Computed values

## matlockite-type BaFCl in P4/nmm, (100) slab, 11.1 Å film
DFT-PBE results
ionization potential: 6.1 eV

## TaNb2Ru9 in P-3m1, (0001) slab, 20.0 Å film
DFT (LDA) results
remark: doubtful: it includes the strain energy of another functional's geometry
surface energy: 2.7 J/m^2

## InGa3Al2P6 in P-4m2, neutral aluminum antisite on the phosphorus site (site 1 of 3), 24-atom cell
DFT-PBEsol results
avg. 1NN radial relaxation around the defect (+ outward, − inward): 0.134 angstrom
displacement d_max of the most displaced host atom: 0.162 angstrom

## SiSn in R-3m, aluminum on the tin site, 25% Al
DFT-PBEsol results
DOS within ~0.4 eV of EF: 0.258 states/eV per atom

## Ti3GeO8 in Immm
DFT-PBE results
highest phonon frequency at q = 0 for the cell used in the calculation: 772.2 cm⁻¹

## Na4Fe3ZnAs4 in Pmm2
PET-OMat-S (machine-learned potential) results
formation energy per atom: -0.3 eV/atom

## InGa2AlSb4 in P3m1
DFT-PBE results
lattice parameter a: 4.462 angstrom
lattice parameter c: 14.70 angstrom

## Lu2TaNbO8 in P2
DFT-PBEsol results
harmonic mean of the directional hole effective masses: 2.132 m0

## ScAg2 in I4/mmm, (001) slab, 9.0 Å film
DFT-PBE results
DOS within ~0.2 eV of EF: 0.956 states/eV per atom

## Mg4CdS5 in R3m, I substituting for S (site 1 of 5), 20% I
DFT (LDA) results
remark: doubtful
cell spin magnetic moment: 0.168 μ_B
largest local spin magnetic moment μ_spin: 0.015 μ_B

## ZrTaCN in R3m, (11-20) surface, 6.4 Å film
MS2 results
remark: doubtful: it includes the strain energy of another functional's geometry
surface energy: 3.1 J/m^2

## HfNbW2C3 in R3m, neutral vacant tungsten site (6-fold site), 28-atom cell
DFT-r2SCAN results
avg. 1NN radial relaxation around the defect (+ outward, − inward): 0.044 angstrom
displacement d_max of the most displaced host atom: 0.120 angstrom

## CoNiSi4 in R-3m, germanium on the silicon site (10-fold site), 1 in 16
DFT-PBEsol results
lattice parameter a: 3.784 angstrom
lattice parameter c: 18.55 angstrom
mean distance between the dopant and its 10 nearest neighbours: 2.545 angstrom
atomic volume change ΔΩ/Ω0: 0.986 %

## RuAuGe2 in Pmn2_1, (100) slab, 3.7 Å film
DFT-PBEsol results
workfunction: 4.7 eV

## tetragonal LiInO2, (001) slab, 4.6 Å film
HSE06@PBE results
computed minimum direct band gap: 2.625 eV

## GaS in P-6m2
GLLB-SC results
harmonic mean of the directional hole effective masses: 0.530 m0

## WMoSi4 in P2_1/m
DFT-r2SCAN results
computed band-gap energy: 0.0 eV

## anhydrite (CaSO4) in Cmcm, (100) surface, 3.5 Å film
DFT-PBEsol results
E_vac − E_CBM: 2.0 eV

## Sc3Al2InN6 in Cm
DFT-PBEsol results
formation energy per atom: -1.4 eV/atom

## NbP in I4_1md
DFT-PBEsol results
formation energy per atom: -1.1 eV/atom

## Ti4N4SO in Cm
SevenNet-0 (machine-learned potential) results
elastic Debye temperature θD: 336.0 K

## Sc2Pb4NbBiO12 in Pmm2
DFT-r2SCAN results
formation energy per atom: -2.2 eV/atom

## KLuF4 in R-3m
DFT-PBE results
conduction-band effective mass: 0.54 m0

## ScAlN2, film, in (11-20) orientation,, about 8 Å thick ({110} on the underlying cubic axes), with B for the outermost Al
DFT-PBE results
computed minimum direct band gap: 0.955 eV

## BaSrTi2O6 in Fm-3m
DFT-PBE results
volume per atom: 13 Å³ per atom

## MgCdTe2 in R3m, vanadium on the cadmium site, under +0.75% of biaxial strain in the (0001) plane ({111} on the underlying cubic axes), 25% V
TASK results
cell spin magnetic moment: 3 μ_B
largest local spin magnetic moment μ_spin: 2.657 μ_B

## Al4AsPSb2 in Cm
MACE-MPA-0 (machine-learned potential) results
volume per atom: 25 Å³ per atom

## GaAlN2 in Cm
DFT-PBEsol results
volume per atom: 11 Å³ per atom

## Mg2SnGeO6 in R3, neutral tin antisite on the germanium site, 40-atom cell, from the pure elements
PBE+D3 results
remark: doubtful: it includes the strain energy of another functional's geometry
defect formation enthalpy ΔHf: 0.5 eV

## fluorite-type CoSi2 in Fm-3m, (110) slab, 3.8 Å film
PW91 results
workfunction: 4.8 eV
observed: CoSi2 (Fm-3m): work function 4.4 eV

## Fe5Co in Cmmm, (010) surface, 17.9 Å film
DFT-PBEsol results
mean NN distance: 2.411 angstrom
film thickness (nucleus to nucleus): 15.84 angstrom
minimum interatomic distance: 2.395 angstrom

## zabuyelite (Li2CO3), (001) slab, 8.4 Å film
PBE0@PBE results
computed band-gap energy: 7.5 eV
observed: bulk Li2CO3 (C2/c): optical gap 7.5 eV (roughly, between 7.1 and 7.6 eV by the onset's assumed shape, at 295 K, by reflection electron energy loss spectroscopy)